1. spinel manganese chromite: hybrid DFT (HSE06) largest local spin magnetic moment μ_spin 3.970 Bohr magnetons
2. Nb3AsP2 [C2]: DFT (r2SCAN) lattice constant a 4.778 Å, length of lattice vector b 11.54 Å, lattice constant c 7.535 Å, mass per unit volume 6.987 g/cm3, average nearest-neighbour interatomic distance 2.543 Å, lattice parameter β (conventional cell) 108.0 °
3. Ti2Si3C5 [P3m1], uniaxial [0001] strain of -1%: DFT-LDA (remark: doubtful) directional harmonic mean hole mass ⟨1/mh*⟩⁻¹ 0.850 m_0
4. GeSi7C8 [P3m1], +1.5% uniaxial strain along [0001]: DFT (PBE) electron band mass 0.36 m_0
5. Pt2Mo-type VNi2, uniaxial [010] strain of -2%: DFT (PBEsol) average volume per atom 10.9 Å3/atom; vs lab value: unstrained VNi2 (Immm): volume = 11.57 Å³/atom (diffraction)
6. α-quartz silica [P3_221], +2% (0001) biaxial strain: r²SCAN+D3(BJ)-ATM theoretical direct gap Eg,dir 6.846 eV; vs lab value: unstrained SiO2 (P42/mnm): optical gap = 8.75 eV (single crystal, 290 K, optical absorption threshold)
7. HfWSi [Ima2]: DFT (PBEsol) average volume per atom 16.0 Å3/atom
8. ScTaO4 [Cmmm], on the lattice of AlTaO4: DFT (PBEsol) static dielectric constant 37.1
9. MgZn5O6 [P3m1]: rigid-ion Morse (force field) average volume per atom 11.7 Å3/atom
10. Ge2Si [C2/m], (001) biaxial strain, ε∥ = +1%, ε⊥ = 0: B3PW91 theoretical E_gap 1.34 eV
11. Pb2ZrTiO6 [P4mm]: DFT (PBE) lowest zone-centre optic mode frequency (negative when imaginary) 33.27 cm⁻¹, average high-frequency dielectric constant 6.237, static refractive index n(0) averaged over directions 2.497, ne − no -0.089; vs lab value: PbZr0.5Ti0.5O3 (alloy, P4mm): refractive index = 2.54 (film, ellipsometry at 633 nm); PbZr0.5Ti0.5O3 (perovskite, P4mm): electronic permittivity = 5.64 (film, spectroscopic ellipsometry)
12. PtHg3Se3Te [P4/mmm]: DFT (PBEsol) average volume per atom 22.4 Å3/atom